Formula	Space group	Case	Theory	Remark	Result	experiment
As3 Ga2 In1	Imm2	+1% isotropic strain within the (010) plane	rev-vdW-DF2	-	energy relative to the unstrained cell 1.714 meV/atom; mean in-plane stress, positive in tension 1.120 GPa	-
ScNbN2Br2	-	sheet	TPSS	doubtful	ionization potential 6.87 eV	-
zinc-blende GeC	F-43m	+3.6% axial strain in the [111] direction	PBE+D3(BJ)	-	lowest optical phonon at the zone centre (negative if imaginary) 609.6 cm⁻¹; mean electronic relative permittivity 8.187; long-wavelength refractive index (mean over directions) 2.861; birefringence (extraordinary less ordinary index) 0.123	-
Al1 As2 B3 N2	P3m1	-	MACE-MPA-0 (machine-learned potential)	-	formation energy -0.21 eV/atom	-
sphalerite (ZnS)	-	-1% axial strain in the [111] direction	GW (G0W0@PBEsol)	-	theoretical smallest direct gap 3.302 eV	unstrained ZnS (zinc blende, F-43m): band gap 3.68 eV (direct, bulk)
B2 Ga2 N3 P1	P3m1	-	PET-OMat-S (machine-learned potential)	without LO-TO splitting	highest zone-center phonon 1079 cm-1	-
C1 Er1 Fe11 Ti1	Imm2	-	PBE	-	formation energy -0.10 eV/atom	-
Ge1 Pd1 Ti1	P-62m	-2% isotropic strain within the (0001) plane	PBEsol	-	lattice constant a 6.427 Å; lattice constant c 3.779 Å; density 8.363 g/cm³; mean distance to the nearest neighbour 2.521 Å; shortest distance from Ti to its first shell of neighbours 2.678 Å; longest distance from Ti to its first shell of neighbours 3.007 Å	unstrained Ge1 Pd1 Ti1 (P-62m): a = 6.603, c = 3.7 Å (293 K, diffraction)
fluorite-type PtGa2	-	-	SevenNet-0 (machine-learned potential)	-	volume 18.0 Å³/atom	volume 17.21 Å³/atom (diffraction)
cubic perovskite RbCdF3	-	-	PBEsol	-	volume 17.3 Å³/atom	-
calcite-type MnCO3	-	+2% isotropic strain within the (10-10) plane	r2SCAN	-	lattice constant c 15.82 Å; density 3.652 g/cm³; mean distance to the nearest neighbour 1.471 Å; shortest distance from O to its first shell of neighbours 1.293 Å; longest distance from O to its first shell of neighbours 1.294 Å; strain normal to the (10-10) plane -1.583 %	unstrained MnCO3 (R-3c): density 3.691 g/cm³; unstrained MnCO3 (rhodochrosite, R-3c): a = 4.777, c = 15.66 Å (synthetic)
Mn4 Nb1 Ta1	Amm2	-	PBE	-	formation energy -0.18 eV/atom	-
Fe2 O6 Rb1	Fd-3m	keeping the RbOs2O6 lattice	RPBE	-	magnetic moment 0.78 μB/atom	-
Ag3PS3	R3c	on the lattice of Ag3AsS3	HSE06@PBE	-	theoretical band gap 2.21 eV	-
MoCo2B4	Immm	-	PBE	-	volume 8.2 Å³/atom	volume 8.34 Å³/atom (diffraction)
Ge1 Ru4 Si3	R3	-	PBE	-	formation energy -0.53 eV/atom	-
Cr1 Nb1 S4	P-6m2	-	LDA	doubtful; without LO-TO splitting	highest zone-center phonon 463 cm-1	-
Cd1 H4 Mg1 O4	-	two-dimensional crystal, biaxial strain ε_∥ = +1%	r2SCAN	-	electron effective mass 0.54 m_e	-
Cd1 Te1	-	+0.5% isotropic strain within the (110) plane	LDA	-	theoretical band gap 0.44 eV	unstrained Cd1 Te1 (F-43m): band gap 1.56 eV (bulk)
Mo1 N2 Ti1	C2/m	-	PBEsol	-	formation energy -1.17 eV/atom	-
Al2 B2 N3 Sb1	R3m	-	LDA	-	density of states within about 0.2 eV of the Fermi level 0.102 states/eV per atom	-
NiRu2	Immm	-	rSCAN	-	density of states within about 0.2 eV of the Fermi level 0.930 states/eV per atom; mean Fermi velocity 3.939 10⁵ m/s	-
SiNb2N3	P-3m1	-	PET-OMat-S (machine-learned potential)	-	lowest optical phonon at the zone centre (negative if imaginary) 64.28 cm⁻¹	-
Ag1 Cu2 Ni1	P21/m	-2% isotropic strain within the (010) plane	EAM (force field)	-	energy relative to the unstrained cell 5.496 meV/atom; mean in-plane stress, positive in tension -3.237 GPa	-